Calculated properties

LDA predicts that fcc Ca (Fm-3m) has an atomic volume of 37.7 Å3/atom. Measurements on it find a volume of 43.93 Å³/atom (298 K, diffraction).

LDA gives hexagonal ordered Si0.5Sn0.5 (P63mc) (+1.5% biaxial strain parallel to (0001)) an atomic volume of 26.5 Å3/atom.

LDA gives tetragonal YScGa2N4 (yttrium scandium gallium nitride) (P4mm) an atomic volume of 11.1 Å3/atom.

PET-MAD-S 1.6 (machine-learned potential) gives Li (Im-3m) (-3% biaxial strain in the (001) plane) an atomic volume of 21.4 Å3/atom. In the lab, unstrained Li (Im-3m) shows a volume of 21.63 Å³/atom (293 K, diffraction).

PBE gives rhombohedral ZrTiC (zirconium titanium carbide) (R3m) an atomic volume of 15.2 Å3/atom.

PBEsol gives rhombohedral AsAlNSb (R3m) an atomic volume of 20.1 Å3/atom.

SCAN gives aluminum arsenide (AlAs) an atomic volume of 22.8 Å3/atom. Experimentally, it has a volume of 22.67 Å³/atom (diffraction).

LDA gives CuAu-ordered GaP0.5As0.5 (P-4m2) (-2% biaxial strain parallel to (001)) an atomic volume of 20.6 Å3/atom.